{"compound": "rocksalt NaBr", "space_group": "Fm-3m", "system": "(210)-oriented surface, terminated by a half layer of NaBr over NaBr, from the bulk band edges", "method": "r2SCAN+rVV10", "EA [eV]": 1.64, "lab value": "NaBr (Fm-3m): electron affinity = 0.4 eV (experimental parameter quoted from the review by Poole et al.)"}